Simulation summary

Calculations on cubic germanium monosulfide in F-43m with LDA yield an energy relative to the rock-salt phase of 394.2 meV atom⁻¹.
Calculations on hexagonal cesium bromide in P6_3/mmc with r²SCAN+D3(BJ) yield an energy relative to the rock-salt phase of 77.74 meV atom⁻¹.
Calculations on zinc-blende tin(II) telluride with GGA-PBEsol yield an energy relative to the rock-salt phase of 356.9 meV atom⁻¹.
Calculations on CsCl-type lithium bromide with vdW-DF2 yield an energy relative to the rock-salt phase of 267.9 meV atom⁻¹.
Calculations on WC-type NbN in P-6m2 with SevenNet-l3i5 (machine-learned potential) yield an energy relative to the rock-salt phase of -211.0 meV atom⁻¹.
With PBEsol0, we obtain for SnSe in F-43m (remark: doubtful: it includes the strain energy of another functional's geometry) an energy relative to the rock-salt phase of 356.5 meV atom⁻¹.
With r²SCAN+SOC, we obtain for HfN in F-43m (remark: doubtful: it includes the strain energy of another functional's geometry) an energy relative to the rock-salt phase of 261.8 meV atom⁻¹.
With GGA-PBEsol, we obtain for SOD-magnesia an energy relative to the rock-salt phase of 200.2 meV atom⁻¹.
Calculations on CsCl-type lithium chloride with SCAN yield an energy relative to the rock-salt phase of 296.6 meV atom⁻¹.
Calculations on HfC in P-6m2 with GGA-PBE yield an energy relative to the rock-salt phase of 785.5 meV atom⁻¹.
With r²SCAN, we obtain for ScN in P63/mmc (remark: doubtful: it includes the strain energy of another functional's geometry) an energy relative to the rock-salt phase of 344.9 meV atom⁻¹.
Calculations on hexagonal yttrium mononitride in P6_3/mmc (started as wurtzite) with r²SCAN (remark: doubtful: it includes the strain energy of another functional's geometry) yield an energy relative to the rock-salt phase of 105.7 meV atom⁻¹.
With GGA-PBE, we obtain for galena (lead(II) sulfide) in Fm-3m (started as R3m) an energy relative to the rock-salt phase of 0.00 meV atom⁻¹, a Poisson's ratio from the Hill-averaged bulk and shear moduli of 0.262, an aggregate compressional wave velocity VP of 3.618 km/s, a polycrystalline transverse sound velocity of 2.054 km/s and a Debye characteristic temperature from elastic data of 226.9 K. Experimentally, it has a Poisson's ratio of 0.276 (isotropic average of measured elastic constants), a longitudinal speed of sound of 3450 m/s, or 3.45 km/s (300 K, ultrasonic pulse-echo), a transverse speed of sound of 1900 m/s (300 K, ultrasonic pulse-echo) and a Debye temperature of 228 K.
With GGA-PBEsol, we obtain for zinc-blende LiF in F-43m an energy relative to the rock-salt phase of 34.85 meV atom⁻¹.